| compound | space group | case | method | computed smallest direct gap [eV] | experiment |
|---|---|---|---|---|---|
| BaCaF4 | P4/mmm | keeping the BaSrF4 lattice | GW (G0W0 from PBE) | 9.211 | - |
| 2H-CuGaO2 | P63/mmc | +1% biaxial strain in the (0001) plane | r2SCAN+D3(BJ) | 2.199 | CuGaO2 (Pna21): optical gap = 1.47 eV (at an unstated temperature, by diffuse reflectance, on a powder) |
| 4H-silicon carbide | - | (0001) plane strained biaxially by -2.4% | GW (G0W0 from PBE) | 4.232 | unstrained SiC (cubic, F-43m): smallest direct gap = 6.0 eV (300 K) |
| GeSi3O8 | Cmmm | +1% (001) biaxial strain, out-of-plane dimension fixed | HSE06@PBE | 5.684 | - |